Calculated properties

Rh2CdCu3 in Cmmm was studied in LDA, where its atomic volume equals 12.9 Å3/atom. IrBr3 (iridium(III) bromide) in C2/m, no. 12 was studied in rVV10, where its atomic volume equals 27.0 Å3/atom. When it is measured, the volume is 25.96 Å³/atom (diffraction). Ag2HfCl6 in P-31m, no. 162 was studied in HSE06+D3, where its atomic volume equals 26.3 Å3/atom. Sn5GeSi3C in Cm, no. 8 (1.5 GPa) was studied in SG4, where its atomic volume equals 23.9 Å3/atom. Within SevenNet-0 (machine-learned potential), TiVWCo in Imm2, no. 44 is found to have an atomic volume of 13.9 Å3/atom. Within MACE-MPA-0 (machine-learned potential), TiAu2 in I4/mmm is found to have an atomic volume of 17.2 Å3/atom. Measurements on it find a volume of 16.74 Å³/atom (diffraction). Mg3Mn2HgTe6 in P3m1, no. 156 was studied in MACE-MPA-0 (machine-learned potential) (remark: not the ground state), where its atomic volume equals 34.7 Å3/atom. BaVZnF6 in P312, no. 149 was studied in r²SCAN, where its atomic volume equals 15.8 Å3/atom. Pt2Ge2TeS in P2_1, no. 4 was studied in r²SCAN, where its atomic volume equals 19.1 Å3/atom. Within r²SCAN, La2WN4 in Fddd, no. 70 is found to have an atomic volume of 17.1 Å3/atom. SrCd2GeSi in Fmm2 was studied in PBEsol, where its atomic volume equals 22.5 Å3/atom. ScTlSnBr6 in P312 (-0.75% uniaxial strain along [1-100]) was studied in SevenNet-l3i5 (machine-learned potential), where its atomic volume equals 38.8 Å3/atom. Within SOGGA, Ti4CuAgAl6 in C2/m, no. 12 is found to have an atomic volume of 15.3 Å3/atom. InGa2P3 in I-4m2, no. 119 was studied in GAM, where its atomic volume equals 22.6 Å3/atom. Within r2SCANh, YSc5AlN7 in R3m, no. 160 is found to have an atomic volume of 11.3 Å3/atom. Within SCAN, Cs2K2OCl2 in I4/mmm, no. 139 is found to have an atomic volume of 32.8 Å3/atom.